Calculated properties

At the MACE-MPA-0 (machine-learned potential) level, Au2Cu2SnSb (space group I4mm) (-1% biaxial strain in the (001) plane) shows a volume of 18.9 Å³/atom.
According to PET-MAD-S 1.6 (machine-learned potential), Mg$_{4}$CuGa (space group I422, No. 97) has a volume of 18.9 Å³/atom.
According to OFR2, MnO (manganous oxide) (space group P4$_{2}$/mmc, No. 131) (remark: not the ground state) has a volume of 11.1 Å³/atom. Experiment gives MnO (Fm-3m) a volume of 10.96 Å³/atom (diffraction).
According to PET-OMAD-S (machine-learned potential), Lu$_{6}$WO$_{12}$ (space group R$\bar{3}$, No. 148) has a volume of 12.9 Å³/atom.
According to r²SCAN, Mg$_{2}$Zn$_{3}$SeTe$_{4}$ (space group R3m, No. 160) has a volume of 29.1 Å³/atom.
At the GGA-PBEsol level, Nb$_{7}$V (space group I4/mmm, No. 139) shows a volume of 17.0 Å³/atom.
At the vdW-DF-C09 level, Cs$_{4}$In$_{4}$PoTe$_{3}$ (space group I4mm, No. 107) shows a volume of 41.7 Å³/atom.
At the SOGGA level, Y3Ag2 (space group Cmmm) shows a volume of 25.2 Å³/atom.
At the r2SCAN-L level, Nb2B3 (space group Imm2) shows a volume of 10.8 Å³/atom.
According to GGA-PBEsol, BaAlIn$_{2}$Ge (space group Imm2, No. 44) has a volume of 26.0 Å³/atom.
At the r²SCAN level, Sr$_{2}$PtCuAs$_{2}$ (space group P$\bar{6}$m2, No. 187) shows a volume of 23.1 Å³/atom.
According to HISS, AgTaCl6 (space group R-3) (at 0.5 GPa) has a volume of 25.4 Å³/atom.